Calculated properties

## Cs<sub>2</sub>AuPBr<sub>6</sub> [P4/mmm]
DFT (PBEsol) results
ΔH<sub>f</sub>: -1.01 eV per atom

## 24R-carborundum, +2.4% shear strain between [0001] and [1-100]
GFN1-xTB (tight binding) results
m<sub>e</sub>*: 0.62 m_0
measured: unstrained SiC (α, P63mc): electron mass 0.6 m_e (averaged effective mass)

## YCl (yttrium monochloride) [F-43m]
r2SCAN+D3(BJ) results
calculated energy band gap: 0.00 eV

## zinc-blende GaAs [F-43m], -1.5% biaxial strain in the (001) plane
DFT (PBE) results
volume per atom: 23.4 Å³ per atom
measured: unstrained GaAs (F-43m): volume 22.59 Å³/atom (diffraction)